Computed values

crystal; symmetry; case; measured; theory; remark; result
C2SiTi; No. 186; -; -; CHGNet 0.3.0 (machine-learned potential); without LO-TO splitting; top zone-centre optical mode 831 cm-1
wurtzite cadmium(II) telluride; -; -; CdTe (F-43m): shear modulus 14.2 GPa, Young's modulus 37.3 GPa; PBE; -; "Voigt–Reuss–Hill shear modulus 13.39 GPa; aggregate Young's modulus Y (VRH) 35.71 GPa; C11 54.62 GPa; C12 28.79 GPa; C13 22.65 GPa"
BaZrAl8; C2/m; +3.6% uniaxial strain along [010]; -; r2SCAN; -; "unit-cell parameter a 11.72 Å; cell parameter along the b axis 4.747 Å; cell length c 8.052 Å; ρ_calc 3.513 g/cm^3; average nearest-neighbour interatomic distance 2.706 Å; shortest Al–neighbor distance in the first coordination shell 2.585 Å"
Ga2SSe; No. 164; P-3m1-ordered, unlike-pair fraction 0%; -; MACE-MPA-0+D3(BJ) (machine-learned potential); -; atomic volume 23.5 A^3/atom
CuNi; No. 187; -; -; rSCAN; -; "electronic DOS g(EF) 0.731 states/eV per atom; average Fermi velocity 4.012 10⁵ m/s"
Au2P2Pb; No. 63; -; volume 20.64 Å³/atom (diffraction); PET-OMat-S (machine-learned potential); -; atomic volume 21.7 A^3/atom
Pb2ZrTiO6; I4mm; +1.6% uniaxial strain along [001]; -; PET-MAD-S 1.6+D3(BJ) (machine-learned potential); -; atomic volume 13.5 A^3/atom
Ta3Al3C5; P63/mmc; -; -; PBE; -; D(E) averaged from about 0.4 eV below to about 0.4 eV above EF 0.259 states/eV per atom